Formula, Symmetry, Case, Functional, Remark, Result, lab value
orthorhombic HfFeAl(100) slab, Cmcm, -, r2SCAN, -, work function φ 4.28 eV, -
triclinic Zr7Ta8MoC16, P-1, -, r2SCAN, -, elastic shear modulus 205 GPa; modulus of elasticity 496 GPa, -
cubic YSGG, Ia-3d, -, HSE06, -, net magnetic moment μ 0.00 μB per atom, -
cubic manganese gallate, Fd-3m, -, HSE06, -, calculated lowest direct bandgap 3.21 eV; D_calc 5.71 g/cm3; formation energy ΔEcp relative to the most competing phases -42 meV atom⁻¹, -
CsZn4As3, P4/mmm, -, r2SCAN, -, D_calc 5.52 g/cm3; formation energy ΔEcp relative to the most competing phases -49 meV atom⁻¹; cohesive energy Ec 2.30 eV per atom, -
monoclinic BaCaGaF7, P21/c, -, r2SCAN, -, EST(h⁺) 1.978 eV; separation between the STH level and the top of the valence band 4.68 eV, -
ferroelectric lithium tantalate, R3c, -, HSE06, -, net magnetic moment μ 0.00 μB per atom, -
diopside (calcium magnesium metasilicate), -, (110) facet, r2SCAN, -, specific surface energy 1.06 J m-2, -
triclinic HoAu3(NO2)4(NO3)16(010) slab, P-1, -, r2SCAN+rVV10, -, specific surface energy 0.24 J m-2, -
KSrMnO4, P212121, -, r2SCAN+U, -, elastic shear modulus 35 GPa; modulus of elasticity 89 GPa, -
cubic perovskite PTO, -, -, a search for surface states (r2SCAN), may differ on a face or cut of like energy; the crystal distorts in a learned potential, calculated extension of empty surface states into the gap from the conduction band edge 0.00 eV; calculated intrusion of filled surface bands into the bulk gap 0.00 eV; calculated energy range of the band gap covered by surface states 0.00 eV, -
wurtzite beryllium oxide, -, -, an optimally tuned hybrid, -, calculated bandgap energy 11.39 eV, band gap = 10.6 eV (wurtzite)